Computed values

| Crystal | Symmetry | System | Functional | Remark | Result | expt. |
|---|---|---|---|---|---|---|
| ordered Ta0.5Nb0.5Al2 | P2, No. 3 | - | SCAN | - | D(E) averaged from about 0.4 eV below to about 0.4 eV above E_F 0.694 states/eV per atom | - |
| Cu2HgSnSe4 | I-4 | +1% biaxial strain in the (001) plane | SevenNet-l3i5 (machine-learned potential) | - | V/N 25.7 Å³/atom | unstrained Cu2HgSnSe4 (I-42m): volume 24.25 Å³/atom (diffraction) |
| ZrTa5C6 | P-3m1, No. 164 | - | r2SCAN meta-GGA | doubtful: it includes the strain energy of another functional's geometry | enthalpy of formation -0.80 eV/atom | - |
| Ge3HfTi2O9 | P4mm | - | DFT (PBE) | doubtful | calculated smallest valence-to-conduction band gap at the same k-point 2.484 eV | - |
| ZrSi3O8 | P2/m | - | DFT (PBEsol) | - | mean bond length between the Si site and its 6 nearest neighbours 1.813 Å | - |
| FeMn3Si4 | R3, No. 146 | - | DFT (PBEsol) | - | ρ 6.264 g/cc; average nearest-neighbor distance ⟨d_NN⟩ 2.257 Å; unit cell dimension a 6.306 Å; lattice parameter c 7.691 Å; mean bond length between the Mn site and its 13 nearest neighbours 2.547 Å | - |
| PbZnSSe | Pmm2 | - | DFT (PBE) | doubtful: the gap is so narrow that the bands may be crossed or inverted | calculated band gap 0.14 eV | - |
| YNbO4 | P2/c, No. 13 | initial space group Pc | HSE06@PBE | - | calculated band gap 5.39 eV | YNbO4 (C2/c): band gap 4.1 eV (powder, absorption edge and luminescence excitation) |